We ran DFT (PBEsol) on cubic barium titanate (-3.6% uniaxial strain parallel to [111]) and found that its volume is 12.3 Å³/atom. In experiments on unstrained BaTiO3 (Pm-3m), the volume is 12.86 Å³/atom (diffraction). We ran DFT (PBEsol) on Ta2SiS (space group Amm2) and found that its volume is 16.2 Å³/atom. When silver selenide (space group I4/mmm) ((001) plane strained biaxially by +0.5%) is calculated with DFT (PBE), the volume is 22.3 Å³/atom. Measurements on unstrained Ag2Se (P212121) find a volume of 19.86 Å³/atom (290 K, diffraction). We ran SevenNet-l3i5 (machine-learned potential) on TiCoIrAl (space group Pmmm) and found that its volume is 13.5 Å³/atom. We ran DFT (PBEsol) on ordered W0.75Mo0.25O3 (space group P4mm) ((001) plane strained biaxially by -1.5%) and found that its volume is 13.7 Å³/atom. We ran DFT-LDA on ZnSbBiO (space group P4/nmm) (at 3 gigapascals) and found that its volume is 19.0 Å³/atom. We ran PET-OMAD-S (machine-learned potential) on TiVCN (space group R3m) (+1.2% uniaxial strain parallel to [0001]) and found that its volume is 9.1 Å³/atom. We ran PET-MAD-S 1.6 (machine-learned potential) on Al4Ga3YN8 (space group Pm) and found that its volume is 11.6 Å³/atom. We ran PET-OMAD-S (machine-learned potential) on rock-salt AlAs (space group Fm-3m) and found that its volume is 18.0 Å³/atom. In experiments on AlAs (F-43m), the volume is 22.67 Å³/atom (diffraction). We ran GFN1-xTB (tight binding) on Al2PAs (space group R3m) and found that its volume is 21.4 Å³/atom. We ran optB88-vdW on cubic boron arsenide and found that its volume is 14.4 Å³/atom. Experiment gives it a volume of 13.63 Å³/atom (diffraction). When Mg3Hg (space group Pm-3m) is calculated with PET-OMAD-S (machine-learned potential), the volume is 20.7 Å³/atom. Experiment gives Mg3Hg (R32) a volume of 21.68 Å³/atom (diffraction).